1. BiTlF6 (R-3), +2.4% biaxial strain in the (10-10) plane: DFT-PBEsol static permittivity 9
2. Pt2FePd5 (I4/mmm): DFT-r2SCAN density of states within about 0.4 eV of the Fermi level 1.011 states/eV per atom, spin polarisation near the Fermi level -34.98 %, highest zone-centre vibration of the computed cell 231.9 cm⁻¹, largest spin moment on one atom 3.614 μB
3. 3R-molybdenum(IV) telluride (R3m, No. 160), at 3 GPa: DFT-HSE06 calculated band gap 1.0 eV [experiment: MoTe2 (2H hexagonal, P63/mmc) at ambient pressure: band gap 0.83 eV]
4. MgCdSe2 (P1): WC energy of formation -0.9 eV per atom
5. SrLaPd2Sb2 (P-3m1, No. 164): DFT-PBEsol density of states within about 0.2 eV of the Fermi level 0.402 states/eV per atom
6. Na2LaBiS4 (P2/m, No. 10): MS2 (remark: doubtful) mean electron mass 0.40 electron masses
7. Nb8Ni3Ru (C2/m, No. 12), -3% (001) biaxial strain: DFT-r2SCAN density of states within about 0.4 eV of the Fermi level 0.949 states/eV per atom, energy relative to the unstrained cell 23.03 meV/atom, mean in-plane stress, positive in tension -7.874 GPa
8. TaV2C2 (R-3m): optB88-vdW density of states within about 0.2 eV of the Fermi level 0.534 states/eV per atom
9. YAlC (Cmcm, No. 63): DFT-HSE06 (remark: without LO-TO splitting) top optical phonon 611 cm⁻¹
10. PtPbBiO6 (P312), +2.4% biaxial strain in the (0001) plane: DFT-HSE06 volume 14 Å³ per atom
11. MoVS4 (P-6m2, No. 187): r²SCAN+rVV10 (remark: without LO-TO splitting) top optical phonon 468 cm⁻¹
12. NbRuPd (P63/mmc, No. 194): vdW-DF-cx volume 15 Å³ per atom